DFT results

formula	space group	case	method	remark	result	lab value
B7P2Bi3Sb2	R3m	-	DFT (r2SCAN)	without LO-TO splitting	highest phonon wavenumber at q = 0 (without LO–TO splitting) 748 cm^-1	-
cubic AgSn2	Fm-3m	(111) in-plane biaxial strain of -0.8%	DFT (r2SCAN)	-	V/N 25.6 Å³/atom	-
ZnIr2Sn2	P-3m1	on the lattice of MgIr2Sn2	DFT (r2SCAN)	without LO-TO splitting	highest phonon wavenumber at q = 0 (without LO–TO splitting) 195 cm^-1	-
tetragonal C3Ge2Si5	I-4m2	(001) in-plane biaxial strain of -1.6%	hybrid DFT (HSE06)	doubtful	energy difference ΔE with respect to the unstrained lattice 3.952 meV atom⁻¹	-
hexagonal CuSnZr	P6_3mc	(0001) in-plane biaxial strain of +1.5%	PET-OMAD-S (machine-learned potential)	-	energy difference ΔE with respect to the unstrained lattice 5.714 meV atom⁻¹; ⟨σ∥⟩ (tension positive) 3.271 GPa	-
1T-Se2Ti	P-3m1	+1.2% [1-100] uniaxial strain	HSE06+D3(BJ)	-	calculated Eg 0.00 eV	unstrained Se2Ti (P-3m1): band gap = 0.07 eV
tetragonal Al2CoYZn	I4mm	-	SCAN	-	calculated Eg 0.00 eV	-
tetragonal CCo2CrGa	P4/mmm	-	PBEsol+DMFT	-	largest persistent d-electron local moment in the paramagnet 1.126 μB; max. instantaneous d moment 2.205 μB	-
cubic NiSi2	Fm-3m	(111) in-plane biaxial strain of +2.4%	MACE-MPA-0 (machine-learned potential)	-	lowest q = 0 optical phonon frequency ν_opt (minus sign if imaginary) 238.7 cm^-1	-
cubic AlPtRuZn	F-43m	-	DFT (r2SCAN)	-	intrinsic resistivity at 300 K 3.5 μΩ cm	-
Cu	-	-1% [110] uniaxial strain	DFT-PBEsol	-	intrinsic resistivity at 300 K 1.6 μΩ cm	unstrained Cu (fcc, Fm-3m): resistivity = 1.72 μΩ cm (293 K)
L21 GaNi2Ta	-	constrained to the HfNi2Ga lattice	DFT (r2SCAN)	-	calculated Eg 0.00 eV	-
monoclinic AsB2In4N4P	Cm	-	hybrid DFT (HSE06)	-	calculated Eg 0.43 eV	-
monoclinic AlCdCuS3	Cm	-	r²SCAN+SOC	-	ΔEf -0.91 eV atom⁻¹	-
cubic Li2RhSb	F-43m	-	DFT (r2SCAN)	-	V/N 15.1 Å³/atom	-
trigonal Hf2Se4TaTe2	P3m1	-0.5% [1-100] uniaxial strain	HSE06+D3(BJ)	-	calculated Eg 0.00 eV	-
orthorhombic Br4Fe	Cmmm	-	rVV10	-	ρ_calc 4.805 g cm⁻³; average nearest-neighbor distance 2.416 Å; cell length a 8.102 Å; unit cell dimension b 8.772 Å; lattice parameter c 3.652 Å; average distance from the Br site to its first coordination shell 2.445 Å	-
monoclinic O2S	C2/c	-	DD-RSH-CAM	-	calculated Eg 4.56 eV	-
orthorhombic Bi4S3Te3	Pmn2_1	shear strain of +1.5% between the [010] and [100] directions	PET-OMAD-S+D3(BJ) (machine-learned potential)	doubtful: it relaxed to a cell whose proportions differ from the given one's by over 8%	lowest q = 0 optical phonon frequency ν_opt (minus sign if imaginary) 22.33 cm^-1	-
BTaO4	F-43m	-	WC	doubtful	directionally averaged hole effective mass (harmonic mean) 1.841 m_e	-
ZnS	P3m1	-	DFT (r2SCAN)	-	V/N 19.6 Å³/atom	ZnS (16-layer polytype, P63mc): volume = 19.78 Å³/atom (diffraction)
trigonal BaSi2	-	+1.5% biaxial strain parallel to (10-10), zero out-of-plane strain	DFT-PBEsol	-	density of states N(E) averaged over approximately EF ± 0.2 eV 0.372 states/eV per atom; average Fermi velocity 5.804 10⁵ m/s; energy difference ΔE with respect to the unstrained lattice 4.439 meV atom⁻¹; ⟨σ∥⟩ (tension positive) 1.769 GPa	-
rock-salt CaTe	-	-	DFT-PBEsol	-	mean electronic dielectric constant ε∞ 6.859; n_avg (long-wavelength limit, mean over directions) 2.619; optical anisotropy Δn (ne − no) 0.000	-
monoclinic BaCaN12	Pm	-	DFT (r2SCAN)	-	V/N 14.6 Å³/atom	-
orthorhombic C2NbTa	Pmmn	-	TM	-	ΔEf -0.70 eV atom⁻¹	-
monoclinic GaNa2Se6Tl	Cm	-	optB88-vdW	doubtful: it includes the strain energy of another functional's geometry	ΔEf -0.43 eV atom⁻¹	-
rhombohedral AuIrS2	R-3m	-	r²SCAN-L	-	V/N 19.6 Å³/atom	-
monoclinic Ag2Cl6S	C2/m	-	r²SCAN+rVV10	doubtful: it includes the strain energy of another functional's geometry	ΔEf -0.42 eV atom⁻¹	-
tetragonal MgSe	P4_2/mnm	(100) in-plane biaxial strain of +0.8%	r²SCAN+D3(BJ)	-	static dielectric constant 6.5	-
tetragonal Al2CaGa2	P4/nmm	-	hybrid DFT (HSE06)	-	V/N 20.4 Å³/atom	Al2CaGa2 (I4/mmm): volume = 20.16 Å³/atom (diffraction)
CdAlGaSe3Te	P1	+3% biaxial strain in the (100) plane	SOGGA11-X	-	calculated Eg 3.99 eV	-
cubic AuCd2Hf	F-43m	-	DFT (r2SCAN)	-	average nearest-neighbor distance 2.933 Å; cell length a 6.773 Å; ⟨dNN⟩ (Cd site, 8-fold coordination) 2.933 Å	-